| crystal | symmetry | functional | longitudinal sound speed [km/s] | shear sound velocity [km/s] | Debye characteristic temperature [K] | lab value |
|---|---|---|---|---|---|---|
| hexagonal WC | - | BLYP | 6.78 | 4.11 | 608 | longitudinal speed of sound = 6.89 km/s (ultrasonic), transverse speed of sound = 3980 m/s, or 3.98 km/s, Debye temperature = 617 K (from elastic constants, per gram-atom of alloy) |
| hcp Tl | - | RPBE | 1.64 | 0.709 | 72.4 | longitudinal speed of sound = 1630 m/s, or 1.63 km/s (hcp), transverse speed of sound = 480 m/s, Debye temperature = 90 K |
| pyrite-type NiSe$_{2}$ | Pa$\bar{3}$, #205 | DFT-PBE | 4.49 | 2.38 | 306 | Debye temperature = 297 K (calorimetric) |
| rocksalt TiN | - | revPBE+D3 | 10.2 | 6.11 | 956 | longitudinal speed of sound = 9.4 km/s (Brillouin scattering), transverse speed of sound = 5.72 km/s (Brillouin scattering), Debye temperature = 636 K (rock-salt (B1)) |
| scheelite-type SrMoO$_{4}$ | - | revTPSS | 4.88 | 2.65 | 357 | longitudinal speed of sound = 5.106 km/s (298 K, Hill average from single-crystal elastic constants, ultrasonic pulse), transverse speed of sound = 2.712 km/s (Hill average from single-crystal elastic constants, ultrasonic pulse), Debye temperature = 373 K (calorimetric, relaxation calorimetry) |
| zhangpeishanite (BaClF) | - | optB88-vdW | 4.07 | 2.14 | 249 | - |
| wurtzite BeO | P6$_{3}$mc, #186 | BLYP | 11.9 | 7.34 | 1252 | longitudinal speed of sound = 11.5 km/s (ceramic, Thermalox grade, sample density 2.84 g/cm3), transverse speed of sound = 7.41 km/s (298 K), Debye temperature = 1173 K |
| TlGaTe$_{2}$ | I4/mcm, #140 | DFT (LDA) | 2.74 | 1.55 | 167 | Debye temperature = 155 K (TlSe type) |
| PdPb$_{2}$ | I4/mcm, #140 | r2SCAN+D3 | 2.95 | 1.32 | 155 | Debye temperature = 147 K (single crystal, calorimetric, normal-state low-temperature specific heat) |
| orthorhombic SnS | Pnma, #62 | r2SCAN+D3 | 3.43 | 2.06 | 229 | longitudinal speed of sound = 3715 m/s (ultrasonic pulse echo), transverse speed of sound = 1701 m/s (ultrasonic pulse echo), Debye temperature = 270 K (orthorhombic, 80 K) |
| L12 YbIn$_{3}$ | - | DFT-r2SCAN | 3.28 | 1.93 | 220 | - |
| theta-Fe4Al13 | C2/m | PBE+D3 | 7.78 | 4.56 | 624 | - |